We ran DFT (r2SCAN) on In2GaAlO6 (#8) (-0.5% biaxial strain in the (010) plane) and found that its E_strained − E_unstrained is 0.681 meV/atom and its average in-plane stress (σ_xx + σ_yy)/2 (tensile > 0) is -1.570 GPa.
We ran hybrid DFT (HSE06) on MgAuCl3 (R-3) (on the lattice of MgAgCl3) and found that its calculated E_g (direct) is 3.720 eV.
When TlInF6 (R-3) (on the lattice of TlGaF6) is calculated with hybrid DFT (HSE06), the electron effective mass m* is 0.52 m_e.
When VAu4 (#87) (spins up-up-down) is calculated with DFT (r2SCAN), the magnetic moment per atom is 0.2 μ_B/atom. Experiment gives VAu4 (I4/m) a saturation moment per atom of 0.2013 μB (pulsed-field magnetization).